{"formula": "AlB2-type vanadium diboride", "sg": "P6/mmm, No. 191", "observed": "volume 7.82 Å³/atom (diffraction)", "xc": "DFT-PBE", "volume [Å³ per atom]": 7.8}
{"formula": "ordered Hf2.5Zr0.5N4", "sg": "I-4, No. 82", "xc": "DFT-PBE", "volume [Å³ per atom]": 15.7}
{"formula": "TlAlPSb", "sg": "P3m1, No. 156", "xc": "DFT-PBEsol", "volume [Å³ per atom]": 28.1}
{"formula": "TiNbC2", "sg": "P4/mmm, No. 123", "xc": "DFT (LDA)", "volume [Å³ per atom]": 10.3}
{"formula": "NaLaZr2O6", "sg": "I-42m, No. 121", "xc": "MACE-MPA-0 (machine-learned potential)", "volume [Å³ per atom]": 14.0}
{"formula": "D03 Fe3Co", "xc": "MEAM (force field)", "volume [Å³ per atom]": 11.6}
{"formula": "Ga3AlSb2As2", "sg": "Pm, No. 6", "xc": "optB88-vdW", "volume [Å³ per atom]": 26.9}
{"formula": "InGaAl2Se6", "sg": "P1, No. 1", "xc": "MACE-MPA-0 (machine-learned potential)", "volume [Å³ per atom]": 27.2}
{"formula": "WHf2MoS5Se3", "sg": "Pm, No. 6", "xc": "PBE+D3(BJ)", "volume [Å³ per atom]": 20.2}
{"formula": "ordered Hf0.5Ti0.5O2", "sg": "C2/m, No. 12", "xc": "DFT-PBEsol", "volume [Å³ per atom]": 12.5}
{"formula": "bcc indium metal", "observed": "In (I4/mmm): volume 26.14 Å³/atom (diffraction)", "xc": "PET-MAD-S 1.6 (machine-learned potential)", "volume [Å³ per atom]": 26.4}
{"formula": "Ca8P2SbAsI4", "sg": "P-1, No. 2", "xc": "DFT-PBE", "volume [Å³ per atom]": 31.8}
{"formula": "SnPtS4", "sg": "P2/m, No. 10", "xc": "SevenNet-l3i5+D3(BJ) (machine-learned potential)", "volume [Å³ per atom]": 20.0}
{"formula": "RuAl2", "sg": "I4/mmm", "xc": "DFT-PBE", "volume [Å³ per atom]": 14.0}
{"formula": "TiV2H4", "sg": "I4_1/a, No. 88", "xc": "DFT-r2SCAN", "volume [Å³ per atom]": 7.5}
{"formula": "Mg4AsBr5", "sg": "P-62m, No. 189", "xc": "DFT-PBEsol", "volume [Å³ per atom]": 28.7}